DFT results

Compound	Symmetry	Method	Result	measured
RbInW2O8	P-3m1	HSE	theoretical least direct gap 6.43 eV; theoretical band gap with spin-orbit coupling 6.33 eV; density 4.94 g/cm³; energy above competing phases -18 meV/atom	-
SbScSe3	P21/m	HSE	theoretical least direct gap 1.49 eV	-
CdInAsS	P3m1	HSE	theoretical least direct gap 1.01 eV	-
Al2SeTe2	Imm2	HSE	theoretical least direct gap 2.71 eV; theoretical band gap with spin-orbit coupling 2.59 eV	-
Ca2PF	Pmmn	HSE	theoretical least direct gap 1.90 eV	-
Be2SeS	P-4m2	HSE	theoretical least direct gap 3.61 eV; density 3.43 g/cm³; energy above competing phases 16 meV/atom	-
Al2BiLaO6	Imm2	r²SCAN	theoretical least direct gap 4.03 eV	-
Mg4ZnSe5	Cmc21	HSEsol	theoretical least direct gap 3.27 eV; theoretical band gap with spin-orbit coupling 3.14 eV; density 3.68 g/cm³; energy above competing phases 28 meV/atom	-
BiGaO3	R3c	r2SCANh	theoretical least direct gap 4.50 eV; theoretical band gap with spin-orbit coupling 3.91 eV; density 9.01 g/cm³; energy above competing phases 58 meV/atom	-
F8Sb2Zn	P21/c	HSE	theoretical least direct gap 5.81 eV; theoretical band gap with spin-orbit coupling 5.60 eV	-
CaMoN3	C2/m	r²SCAN	theoretical least direct gap 1.17 eV	-
CsHgScTe3	Cmcm	HSE	theoretical least direct gap 1.50 eV; theoretical band gap with spin-orbit coupling 1.24 eV	-
zinc-blende BeSe	F-43m	r²SCAN	theoretical least direct gap 5.03 eV	smallest direct gap = 5.5 eV (zincblende, direct gap at zone centre)
BeMgTe2	I-42d	r2SCANh	theoretical least direct gap 3.02 eV; theoretical band gap with spin-orbit coupling 2.76 eV; density 4.34 g/cm³; energy above competing phases 39 meV/atom	-
Ag2S3Te	Cc	r2SCAN+rVV10	theoretical least direct gap 1.29 eV	-
O7Pb2Y2	Fd-3m	HSE	theoretical least direct gap 2.30 eV	-
As2K8Te	Immm	HSE	theoretical least direct gap 1.15 eV	-
AlO6Sc3	R-3	HSE	theoretical least direct gap 6.36 eV	-
GaIn3Sb4	I-42m	HSE06+D3	theoretical least direct gap 0.67 eV; theoretical band gap with spin-orbit coupling 0.42 eV; density 5.88 g/cm³; energy above competing phases 6 meV/atom	-
GaS	R3m	HSE	theoretical least direct gap 2.74 eV	GaS (P63/mmc): smallest direct gap = 2.92 eV (modulated reflectance at room temperature)
CN2Zn	I-42d	HSE	theoretical least direct gap 5.30 eV	-
GeInSe3	R-3	HSE	theoretical least direct gap 1.82 eV	-
Ag2FeSnTe4	I-42m	HSE	theoretical least direct gap 0.65 eV	-
CsPZn	P63/mmc	HSE	theoretical least direct gap 1.41 eV	-
Gd2HgO4	C2/m	HSE	theoretical least direct gap 3.78 eV; theoretical band gap with spin-orbit coupling 3.71 eV	-
Hg4GeS6	Cc	HSE	theoretical least direct gap 1.15 eV	-
BeCdSe2	I-42d	HSE	theoretical least direct gap 2.78 eV; theoretical band gap with spin-orbit coupling 2.66 eV; density 5.23 g/cm³; energy above competing phases 35 meV/atom	-
Bi5Li11Ti	Cm	HSE	theoretical least direct gap 0.72 eV; theoretical band gap with spin-orbit coupling 0.30 eV	-
Ca5O15Ta4	P-3c1	HSE	theoretical least direct gap 5.36 eV; density 6.48 g/cm³; energy above competing phases 7 meV/atom	-
CdO4Zn3	P3m1	HSE	theoretical least direct gap 1.75 eV; theoretical band gap with spin-orbit coupling 1.74 eV; density 5.97 g/cm³; energy above competing phases 42 meV/atom	CdO4Zn3 (alloy, P63mc): band gap = 2.46 eV (film, near-band-edge luminescence)
O5STe	P-1	HSE	theoretical least direct gap 4.91 eV	-
Ag2CdSSiTe3	Cm	HSE	theoretical least direct gap 1.20 eV	-